Calculated properties

crystal, space group, system, theory, result, experiment
Ge2NF, "Aem2, No. 39", -, GLLB-SC, calculated energy gap 1.25 eV, -
CuAu-I ordered In0.5Ga0.5As, "P-4m2, No. 115", +1.6% biaxial strain in the (001) plane, CHGNet 0.3.0 (machine-learned potential), mean atomic volume 26.8 Å³ per atom, -
NbZr2CN2, "P3m1, No. 156", -, r2SCAN, calculated energy gap 0.00 eV, -
Pb2HfSnO6, P4mm, P4mm order with 67% unlike pairs, MACE-MPA-0 (machine-learned potential), mean atomic volume 14.4 Å³ per atom, -
Ga4SeS3, P3m1, +2.4% biaxial strain in the (0001) plane, PBE+D3(BJ), calculated energy gap 0.80 eV, -
ordered In0.4Al0.6P, "Imm2, No. 44", +2% biaxial strain in the (100) plane, PET-OMAD-S+D3(BJ) (machine-learned potential), strain energy per atom 8.036 meV per atom; average in-plane stress (tensile positive) 2.950 GPa, -
CaZnO2, "R3m, No. 160", R3m order with 38% unlike pairs, SevenNet-0 (machine-learned potential), mean atomic volume 12.0 Å³ per atom, -
SnIn, "Fd-3m, No. 227", -, PBEsol, mean atomic volume 25.8 Å³ per atom, -
ordered YScAl0.5In1.5N4, "P2, No. 3", +1.5% uniaxial strain along [001], B3LYP, calculated energy gap 2.47 eV, -
Cu6SnSb, Pmm2, -, PBE, heat of formation 0.03 eV per atom, -
Eu3GaO, "Pm-3m, No. 221", -, SevenNet-0 (machine-learned potential), longitudinal acoustic velocity (polycrystalline average) 3.597 km s⁻¹; aggregate shear-wave velocity V_S 1.904 km s⁻¹; Debye temperature from elastic constants 218.3 K, -
TiAl, P-6m2, -0.8% biaxial strain in the (11-20) plane, PBE, density of electronic states g(E) within roughly 0.2 eV on either side of the Fermi level 1.288 states/eV per atom; average Fermi velocity 2.898 10⁵ m/s; strain energy per atom 0.725 meV per atom; average in-plane stress (tensile positive) -0.759 GPa, -
Zn3S2Se, "P3m1, No. 156", "+2.4% biaxial strain in the (11-20) plane, other dimensions held", PBE, nearest-neighbor distance averaged over all atoms 2.415 Å; shortest center-to-vertex distance in the Se coordination polyhedron 2.471 Å; maximum first-shell bond length around selenium 2.532 Å, -
LaInN2, "P4/mmm, No. 123", at 6 GPa, PBEsol, density of electronic states g(E) within roughly 0.2 eV on either side of the Fermi level 0.312 states/eV per atom; average Fermi velocity 3.153 10⁵ m/s, -
WGePbO6, "P2, No. 3", -, PBEsol, effective mass of electrons 1.39 m₀, -
lonsdaleite (C), P63/mmc, -, PBE, length of lattice vector a 2.513 Å; length of lattice vector c 4.182 Å; calculated density 3.488 g cm⁻³; nearest-neighbor distance averaged over all atoms 1.543 Å; shortest center-to-vertex distance in the C coordination polyhedron 1.543 Å; maximum first-shell bond length around carbon 1.566 Å, "a = 2.49, c = 4.144 Å (diffraction); C (graphite, P63/mmc): density = 2.26 g/cm³ (298 K)"